Computed values

formula & symmetry & case & method & remark & result & measured \\
\hline
ZnCd5S3Se3 & P3m1, no. 156 & - & PBE0 & - & calculated largest gap near EF 2.278 eV; calculated occupied-unoccupied gap 2.278 eV & - \\
alpha-SnSe & Pnma & sheet, 2 layers & HSE06@PBE & - & calculated direct band gap 1.477 eV & bulk SnSe (orthorhombic layered, Pnma): smallest direct gap 1.06 eV (single crystal, 300 K, spectroscopic ellipsometry) \\
chalcopyrite copper indium diselenide(110) & I-42d, no. 122 & 10.2 Å thick film & DFT (r2SCAN) & doubtful: it includes the strain energy of another functional's geometry & surface energy σ 0.4 J m⁻² & - \\
WHfS2Se2 & P3m1 & Cr substituting for Hf, 1 in 4 & rev-vdW-DF2 & - & density of states within about 0.4 eV of the Fermi energy 0.207 states/eV per atom; spin polarization near the Fermi level 13.94 %; cell spin magnetic moment 2.256 μB; largest on-site spin moment 2.076 μB & - \\
InScY2N4(11-20) & R3m, no. 160 & 8.4 Å thick film & DFT (PBEsol) & - & electron affinity 2.7 eV & - \\
A15 trimolybdenum silicide & Pm-3n, no. 223 & neutral Mo vacancy, 32-atom host supercell, Si-rich regime & DFT (r2SCAN) & doubtful: it includes the strain energy of another functional's geometry & defect formation enthalpy ΔHf 1.7 eV & - \\
TiKS2(11-20) & R-3m, no. 166 & 3.7 Å thick film & DFT (PBE) & - & largest on-site spin moment 0.705 μB & - \\
CdHgSSe & R3m & (11-20) surface, 8.5 Å film & hybrid DFT (HSE06) & - & IP 6.2 eV & - \\
ordered Sn0.2Si0.8 & R3m, no. 160 & Co incorporated on the Si sublattice (site 8 of 8), substitution level 1/32 & DFT (PBE) & doubtful & cell spin magnetic moment 0.112 μB; largest on-site spin moment 0.083 μB & - \\
ordered Mg0.5Zn0.5Te & P-4m2, no. 115 & - & DFT (PBEsol) & doubtful: it includes the strain energy of another functional's geometry & ΔE_mix vs. F-43m MgTe and F-43m ZnTe 19.79 meV atom⁻¹ & - \\
Ta3Ge2Si4(001) & C2, no. 5 & 20.0 Å thick film & PW91 & doubtful: it includes the strain energy of another functional's geometry & surface energy σ 1.9 J m⁻² & - \\
WTaN2 & Imm2, no. 44 & neutral N vacancy (next to 2 Ta and 4 W), 32-atom supercell, elemental reference states & DFT (PBE) & - & defect formation enthalpy ΔHf 1.0 eV & - \\
hcp copper(10-10) & P6_3/mmc, no. 194 & 10.9 Å thick film & DFT-LDA & - & workfunction 5.0 eV & Cu (phase not stated): work function 4.65 eV (polycrystal or average over low-index faces) \\
Al2GaN3 & P3m1, no. 156 & Cd incorporated on the Ga sublattice, substitution level 1/4 & RPBE & - & calculated largest gap near EF 2.180 eV; calculated occupied-unoccupied gap 0.000 eV & Al2GaN3 (alloy, P63mc): band gap 4.87 eV (film, optical transmittance and reflectance) \\
NbSiC2(11-20) & R3m, no. 160 & 4.8 Å thick film & DFT (PBEsol) & - & density of states within about 0.2 eV of the Fermi energy 0.264 states/eV per atom & - \\
HfSnS2Se2 & Pm & - & PET-OMat-S+D3(BJ) (machine-learned potential) & - & volume per atom 24 A^3/atom & - \\
B2NP(11-20) & R3m, no. 160 & 8.7 Å thick film & HSE06@PBE & - & IP 5.2 eV & - \\
Sb2SSeTe & R3m & - & PET-MAD-S 1.6+D3(BJ) (machine-learned potential) & - & modulus of rigidity (Hill average) 19.83 GPa; VRH Young's modulus 50.56 GPa; single-crystal elastic constant C11 76.90 GPa; single-crystal elastic constant C12 27.01 GPa; single-crystal elastic constant C13 24.53 GPa; single-crystal elastic constant C33 44.00 GPa & - \\
GaAlSb2 & Pmc21 & - & SevenNet-l3i5 (machine-learned potential) & - & formation enthalpy -0.1 eV atom⁻¹ & - \\
ordered Cd0.8Hg0.2S & R3m, no. 160 & - & DFT (PBEsol) & - & formation enthalpy -0.5 eV atom⁻¹ & - \\
InHg3(100) & Pmmn, no. 59 & 11.4 Å thick film & DFT (PBEsol) & doubtful & density of states within about 0.2 eV of the Fermi energy 0.352 states/eV per atom & - \\
Zr2HfSe5Te & Cm, no. 8 & - & DFT (PBE) & doubtful: the average over energy may be far from the value at the Fermi level itself, and can even change the other way & density of states within about 0.2 eV of the Fermi energy 0.133 states/eV per atom & - \\
ordered InSb0.25As0.75 & P-43m, no. 215 & - & hybrid DFT (HSE06) & - & calculated band gap Eg 0.0 eV & - \\
strontium nitride fluoride (Sr2NF) & - & (11-20) film, thickness ≈ 8 Å, indexed as {110} in the underlying cubic cell, Cl substituted for the outermost F & DFT (PBE) & - & calculated direct band gap 0.711 eV & - \\
ZnSiN2 & R3m & - & PBE0 & - & calculated largest gap near EF 2.714 eV; calculated occupied-unoccupied gap 2.714 eV & - \\
tetragonal BaO2 & I4/mmm & (001) surface, 13.5 Å film & DFT (r2SCAN) & - & IP 4.6 eV & - \\
platinum disulfide (PtS2) & P-3m1, no. 164 & neutral native Pt interstitial, 27-atom supercell & PBE+D3(BJ) & - & largest displacement of a host atom 0.367 angstrom & - \\
rock-salt titanium nitride(001) & Fm-3m, no. 225 & 8.4 Å thick film & DFT (PBE) & - & workfunction 2.8 eV & TiN (Fm-3m): work function 4.7 eV \\
GaAlO3 & R3c, no. 161 & neutral Ga vacancy, 40-atom supercell & DFT (PBE) & - & average outward relaxation of the first-neighbor shell around the defect 0.157 angstrom; largest displacement of a host atom 0.229 angstrom & - \\
In3PAsSb & Imm2 & (100) surface, 4.4 Å film & DFT (PBEsol) & - & electron affinity 3.8 eV & - \\
Al4GeO8(001) & C2/m, no. 12 & 7.6 Å thick film & DFT (PBE) & - & electron affinity 4.8 eV & - \\
PbMgS2(010) & Pmmn, no. 59 & 17.1 Å thick film & DFT (PBEsol) & - & surface energy σ 0.2 J m⁻² & - \\